PET-OMat-S (machine-learned potential) run on BaAg2In in R-3m finished: bulk modulus K = 38 GPa
SevenNet-0 (machine-learned potential) run on IrLi3N in Pm-3m finished: bulk modulus K = 37 GPa
PET-OMat-S (machine-learned potential) run on WNiAl10 in P312 finished: bulk modulus K = 111 GPa
DFT-PBEsol run on NbN in Fm-3m finished: bulk modulus K = 337 GPa [experiment: bulk modulus 348 GPa]
MACE-MPA-0 (machine-learned potential) run on Sc4YInN6 in Pm finished: bulk modulus K = 177 GPa
DFT-PBE run on AgMo3 in Cmmm finished: bulk modulus K = 196 GPa
DFT-PBE run on MgCd3S2Te2 in P3m1 finished: bulk modulus K = 42 GPa
PET-OMat-S (machine-learned potential) run on LaMnCoGe2 in I-4m2 (remark: not the ground state) finished: bulk modulus K = 93 GPa
DFT-PBEsol run on MgZnO2 in P3m1 finished: bulk modulus K = 131 GPa
Stillinger-Weber (force field) run on HgZnSeTe in P3m1 finished: bulk modulus K = 56 GPa
DFT-r2SCAN run on Ti2Pt2GeSi in P-4m2 finished: bulk modulus K = 173 GPa
MACE-MPA-0 (machine-learned potential) run on GaBPAs in R3m finished: bulk modulus K = 89 GPa
PBE+D3(BJ) run on WO2 in R3m finished: bulk modulus K = 110 GPa
SevenNet-0 (machine-learned potential) run on GaAlNP in P-6m2 finished: bulk modulus K = 114 GPa
DFT-PBE run on AgCu2Sn in Fm-3m finished: bulk modulus K = 95 GPa
PET-OMat-S (machine-learned potential) run on In3Al3PAs5 in P3m1 finished: bulk modulus K = 58 GPa